Ni₄EuSb₂ (P4₂/mnm, tetragonal) by HSE06 → calculated band gap 0.0 eV
Zn₃SiSe₂F₆ (P3̄m1, trigonal), constrained to the Zn₃SiS₂F₆ lattice by HSE06+D3 → calculated band gap 4.2 eV
ZrSc₄O (C2/c, monoclinic), +4.5% [100] uniaxial strain, lateral dimensions fixed by r2SCAN → calculated band gap 0.0 eV
C₆H₈N₂O₂ (P2₁/c, monoclinic), biaxially strained by +2% in the (010) plane by HSE06+D3 → calculated band gap 3.3 eV
Ga₂Cu₂SeTe₃ (Fmm2, orthorhombic) by PBEsol (remark: doubtful: it relaxed to a cell whose proportions differ from the given one's by over 8%) → calculated band gap 0.0 eV
As₂O₂Te (I4/mmm, tetragonal) by SCAN+rVV10 → calculated band gap 0.0 eV
Ge₄SSeTe₂ (C2/m, monoclinic), constrained to the Sn₄SSeTe₂ lattice by PBEsol → calculated band gap 0.4 eV
Ga₄CdP₄Se (R3m, rhombohedral) by HSE06 → calculated band gap 2.2 eV
BaSrIrMg (R3m), +2.4% biaxial strain in the (0001) plane by PBEsol → calculated band gap 0.0 eV
hexagonal WO₃ (P6/mmm, hexagonal), applied [11̄00]–[0001] shear of +3.38% by r2SCAN → calculated band gap 0.9 eV; vs lab value: WO3 (hexagonal, P6/mmm): band gap 2.74 eV (nanostructure, UV-vis diffuse reflectance)
Ta₂NiO₆ (P4₂/mnm, tetragonal) by HSE06 → calculated band gap 4.2 eV
SnFeAg₂S₄ (Fmm2, orthorhombic), biaxially strained by -2% in the (001) plane by HSEsol → calculated band gap 1.4 eV
W₂S₂TeSe (Imm2, orthorhombic) by HSE06 → calculated band gap 0.0 eV
V2Mo5 (C2/m) by r2SCAN → calculated band gap 0.0 eV
V6PdPt (Pm-3), on the lattice of Ta6PdPt by revTPSS → calculated band gap 0.0 eV
Zn5CdB2P2O14 (P1) by HSEsol → calculated band gap 4.8 eV